Computed values

| crystal | symmetry | system | functional | remark | result | measured |
|---|---|---|---|---|---|---|
| FeTe5 | C2/m | - | HSE06 | doubtful | formation energy 0.0 eV per atom | - |
| CuGa3Ge2Mg3 | P-62m | - | MACE-MPA-0 (machine-learned potential) | without LO-TO splitting | highest optical phonon frequency at Γ 206 cm^-1 | - |
| Fr2MoCuI6 | Fm-3m | - | EV93 | not the ground state | directional harmonic mean hole mass ⟨1/m_h*⟩⁻¹ 2.157 mₑ; highest spin moment of any atom 2.564 Bohr magnetons | - |
| ordered Ba0.375Sr0.625Si2 | Pm | - | rev-vdW-DF2 | doubtful: it includes the strain energy of another functional's geometry | formation energy -0.3 eV per atom | - |
| L10 IrNb | - | - | HSE12s | - | average volume per atom 16 Å^3/atom | volume = 15.66 Å³/atom (diffraction) |
| Ba2BiO6Sb | R-3 | - | r2SCAN+D3(BJ)-ATM | - | maximum phonon frequency at Γ (simulation cell) 691.5 cm^-1 | - |
| MgCdSSe | P3m1 | at 8 GPa | TPSSh | - | theoretical minimum direct energy gap 2.494 eV | - |
| AgInSn2 | P4/mmm | +2.25% shear strain between [100] and [001] | AM05 | - | wavenumber of the lowest-lying optical phonon at the Brillouin zone centre (negative if imaginary) 38.19 cm^-1 | - |
| NiRu2Y3 | P4/mmm | +2% biaxial strain in the (110) plane, other dimensions held | PBEsol | - | N(E) within ~0.2 eV of E_F 0.460 states/eV per atom; ΔE vs. the undeformed cell 11.36 meV per atom; average in-plane normal stress (+ tensile, − compressive) 4.580 GPa | - |
| K2B2ZrO6 | R-3m | - | B3PW91 | - | theoretical minimum direct energy gap 5.597 eV | - |
| Ir2Si | I4/mmm | on the lattice of Pt2Si | LDA | - | N(E) within ~0.2 eV of E_F 0.855 states/eV per atom; mean Fermi speed 6.342 10⁵ m/s | - |
| Mg2Si | Fm-3m | -2% biaxial strain in the (111) plane | PBEsol on HSE06 bands + SOC | - | spherically averaged electron mobility μ_n (300 K) 577.6 cm² V⁻¹ s⁻¹; electron mobility at room temperature averaged over directions in the strained plane 476.9 cm² V⁻¹ s⁻¹; μ_e at room temperature (⊥ strained plane) 778.9 cm² V⁻¹ s⁻¹; 300 K hole mobility μ_p, avg. over crystal directions 220.7 cm² V⁻¹ s⁻¹; average hole mobility in the strained plane at room temperature 292.5 cm² V⁻¹ s⁻¹; μ_h (300 K, perpendicular to the strained plane) 76.99 cm² V⁻¹ s⁻¹ | unstrained Mg2Si (Fm-3m): electron mobility = 405 cm²/(V s) (300 K, Hall mobility); unstrained Mg2Si (antifluorite, Fm-3m): hole mobility = 70 cm²/(V s) (298 K) |
| HfTi3Mo2Pt2 | I4mm | - | LDA | - | N(E) within ~0.2 eV of E_F 0.671 states/eV per atom | - |
| Fr3STe | P-6 | - | r2SCAN+rVV10 | - | average volume per atom 47 Å^3/atom | - |
| Ga2LaSc | P4/mmm | - | PBEsol | - | wavenumber of the lowest-lying optical phonon at the Brillouin zone centre (negative if imaginary) 89.03 cm^-1 | - |
| ordered PdTe0.25Se1.75 | P3m1 | - | HSE06 | - | theoretical VBM–CBM gap 0.0 eV | - |
| PbHgSn2Se4 | C2/m | - | LDA | - | average volume per atom 25 Å^3/atom | - |
| Al3Ca3Ge2Pd | P-62m | - | MACE-MPA-0 (machine-learned potential) | without LO-TO splitting | highest optical phonon frequency at Γ 276 cm^-1 | - |
| Ti2GaN | R-3m | at 20 GPa | r2SCAN | - | wavenumber of the lowest-lying optical phonon at the Brillouin zone centre (negative if imaginary) 160.5 cm^-1 | - |
| Hf3VC4 | I4/mmm | - | PET-OMat-S (machine-learned potential) | - | elastic stiffness constant C44 162.0 GPa; Voigt-Reuss-Hill Poisson ratio ν_VRH 0.206; longitudinal wave speed c_L in a polycrystal 6.534 km s⁻¹; transverse wave speed c_T in a polycrystalline solid 3.975 km s⁻¹; Debye temperature from elastic constants 575.5 K | - |
| Cd4S2SeTe | R3m | +1.5% uniaxial strain along [1-100], other dimensions held | r2SCAN | without LO-TO splitting | highest optical phonon frequency at Γ 283 cm^-1 | - |
| AuLiS | Cmcm | - | LDA | - | CBM effective mass 0.39 mₑ | - |
| C2SV4Zn | P-6m2 | - | PBEsol | - | formation energy -0.6 eV per atom | - |
| B2BaCaO6Sr | Cm | - | PBEsol | without LO-TO splitting | highest optical phonon frequency at Γ 1240 cm^-1 | - |